Compound	Space group	System	Functional	Remark	Result	measured
Sc3S2	R-3m	-	r2SCAN	-	electronic density of states near the Fermi level (within about 0.2 eV) 0.854 states/eV per atom	-
Ca2Rh2Hg	Immm, #71	on the lattice of Ca2Rh2Zn	r2SCAN	-	electronic density of states near the Fermi level (within about 0.2 eV) 0.486 states/eV per atom	-
1T-HfTe2	P-3m1	at 1.5 GPa	r2SCAN+D3(BJ)	-	electronic density of states near the Fermi level (within about 0.2 eV) 0.200 states/eV per atom; average band velocity magnitude at EF 4.084 10⁵ m/s	-
CdZrZnSn	Pmmm	-	HSEsol	-	electronic density of states near the Fermi level (within about 0.2 eV) 0.263 states/eV per atom; average band velocity magnitude at EF 8.055 10⁵ m/s	-
Au3Cu	Pm-3m, #221	-1.5% uniaxial strain along [111]	WC	-	electronic density of states near the Fermi level (within about 0.2 eV) 0.304 states/eV per atom; average band velocity magnitude at EF 8.583 10⁵ m/s; total energy per atom referenced to zero strain 1.082 meV atom⁻¹; axial stress under uniaxial loading (tensile positive) -1.735 GPa	-
LuTi2Ga4	I4/mmm, #139	+2.4% uniaxial strain along [001]	HSE12+SOC	-	electronic density of states near the Fermi level (within about 0.2 eV) 0.435 states/eV per atom; total energy per atom referenced to zero strain 4.251 meV atom⁻¹; axial stress under uniaxial loading (tensile positive) 3.115 GPa	-
CaIrCoSi2	I-4m2, #119	-	vdW-DF3-opt2	-	electronic density of states near the Fermi level (within about 0.2 eV) 0.342 states/eV per atom	-
Co2FeAl	Fm-3m, #225	-2% biaxial strain in the (001) plane	rMS-RPBEl	-	electronic density of states near the Fermi level (within about 0.2 eV) 0.206 states/eV per atom; average band velocity magnitude at EF 7.442 10⁵ m/s; DOS spin polarization near EF 97.32 %; largest atomic spin magnetic moment 2.787 μ_B	CoFe0.5Al0.5 (Pm-3m): ordered moment 2.68 μB (film, 10 nm, for Fe, 300 K, XMCD sum rules)
Mo2Al3	C2/m, #12	-	HSE06	-	electronic density of states near the Fermi level (within about 0.2 eV) 0.508 states/eV per atom; modulus of rigidity (Hill average) 90.94 GPa; Hill-averaged Young's modulus 231.7 GPa; Voigt-Reuss-Hill Poisson ratio ν_VRH 0.274; longitudinal acoustic velocity (polycrystalline average) 6.939 km/s; polycrystalline transverse sound velocity 3.874 km/s	-
Zr4N3O	Cmmm	-	TM	-	electronic density of states near the Fermi level (within about 0.2 eV) 0.376 states/eV per atom	-
LaZnGe	P4/nmm, #129	-	revTPSS	-	electronic density of states near the Fermi level (within about 0.2 eV) 0.997 states/eV per atom	-
α-ThSi2-type lanthanum digermanide	-	-	r2SCAN	-	electronic density of states near the Fermi level (within about 0.2 eV) 0.371 states/eV per atom; Drude ħω_p (rms average over x, y and z) 4.272 eV; free-carrier plasma energy in the ab plane 3.941 eV; Drude plasma energy ħω_p along the c axis 4.867 eV; product of resistivity and electron mean free path, averaged over directions 18.54 10⁻¹⁶ Ω m²; product of resistivity and electron mean free path in the ab plane 20.77 10⁻¹⁶ Ω m²	-
Pd5Sn	C2/m	-	LAK	-	electronic density of states near the Fermi level (within about 0.2 eV) 0.479 states/eV per atom	-
SiSTe	R-3m, #166	+0.75% biaxial strain in the (0001) plane	optB86b-vdW	-	electronic density of states near the Fermi level (within about 0.2 eV) 0.373 states/eV per atom; total energy per atom referenced to zero strain 1.372 meV atom⁻¹; average of the two in-plane principal stresses (tension taken as positive) 1.226 GPa	-
HfSi4C5	Cm, #8	-	LDA	-	electronic density of states near the Fermi level (within about 0.2 eV) 0.259 states/eV per atom	-
L12 TiPt3	-	at 12 GPa	r2SCAN+rVV10	-	electronic density of states near the Fermi level (within about 0.2 eV) 0.349 states/eV per atom; average band velocity magnitude at EF 2.971 10⁵ m/s	-
In2GeS	R-3m, #166	-	r2SCAN+SOC	-	electronic density of states near the Fermi level (within about 0.2 eV) 0.388 states/eV per atom; average band velocity magnitude at EF 8.128 10⁵ m/s	-
rock-salt zinc sulfide	Fm-3m, #225	-	r2SCAN-L	-	electronic density of states near the Fermi level (within about 0.2 eV) 0.129 states/eV per atom	-
WC-type tantalum carbide	P-6m2, #187	+2.25% shear strain between [11-20] and [1-100]	rSCAN	-	electronic density of states near the Fermi level (within about 0.2 eV) 0.798 states/eV per atom; average band velocity magnitude at EF 3.758 10⁵ m/s	-
Zr2CAs	R3m, #160	on the lattice of Ti2CAs	HSE06	-	electronic density of states near the Fermi level (within about 0.2 eV) 0.454 states/eV per atom; average band velocity magnitude at EF 5.305 10⁵ m/s	-
infinite-layer SrCuO2	P4/mmm	-0.8% biaxial strain in the (001) plane	r2SCAN	-	electronic density of states near the Fermi level (within about 0.2 eV) 0.169 states/eV per atom; average band velocity magnitude at EF 7.056 10⁵ m/s; total energy per atom referenced to zero strain 1.979 meV atom⁻¹; average of the two in-plane principal stresses (tension taken as positive) -3.066 GPa	-
Cu3AsS4	P-43m, #215	at 0.5 GPa	LDA	-	electronic density of states near the Fermi level (within about 0.2 eV) 0.321 states/eV per atom	-
TiPd2Zn	I4/mmm, #139	-	WC	-	electronic density of states near the Fermi level (within about 0.2 eV) 0.736 states/eV per atom; average band velocity magnitude at EF 1.666 10⁵ m/s	-
MgLaPdSi2	I-4m2, #119	-	WC	-	electronic density of states near the Fermi level (within about 0.2 eV) 0.260 states/eV per atom	-
FeVF6	Fm-3m, #225	-	LDA+U	not the ground state; doubtful: the cells may be in different spin or electronic states, so their differences needn't come from the stated change	electronic density of states near the Fermi level (within about 0.2 eV) 1.465 states/eV per atom; DOS spin polarization near EF 34.06 %	-
GdCuMnGe2	I-4m2, #119	-1.2% biaxial strain in the (100) plane	MVS	-	electronic density of states near the Fermi level (within about 0.2 eV) 0.386 states/eV per atom; DOS spin polarization near EF -40.19 %; largest atomic spin magnetic moment 6.838 μ_B	-
AlB2-type ZrB2	P6/mmm	+4.5% shear strain between [0001] and [1-100]	HISS	-	electronic density of states near the Fermi level (within about 0.2 eV) 0.081 states/eV per atom; total energy per atom referenced to zero strain 18.57 meV atom⁻¹; τ 13.08 GPa	-
Au3SbSeTe3	R3m	-	PBEsol	-	electronic density of states near the Fermi level (within about 0.2 eV) 0.587 states/eV per atom; modulus of rigidity (Hill average) 24.81 GPa; Hill-averaged Young's modulus 65.21 GPa; elastic stiffness coefficient c11 102.9 GPa; elastic stiffness coefficient c12 51.58 GPa; elastic stiffness coefficient c13 35.96 GPa	-
Fe5Ni	P4/mmm, #123	-3% uniaxial strain along [001]	PBEsol	not the ground state	electronic density of states near the Fermi level (within about 0.2 eV) 1.060 states/eV per atom; DOS spin polarization near EF 17.41 %; largest atomic spin magnetic moment 2.363 μ_B; total energy per atom referenced to zero strain 7.924 meV atom⁻¹; axial stress under uniaxial loading (tensile positive) -7.188 GPa	-
RuCo3Al4	P4/mmm, #123	-	vdW-DF-cx	-	electronic density of states near the Fermi level (within about 0.2 eV) 0.400 states/eV per atom	-
TaGa	Cmcm, #63	-	HSE06	-	electronic density of states near the Fermi level (within about 0.2 eV) 0.176 states/eV per atom; average band velocity magnitude at EF 5.341 10⁵ m/s	-
NbCr7	I4/mmm, #139	-	LDA	-	electronic density of states near the Fermi level (within about 0.2 eV) 0.676 states/eV per atom	-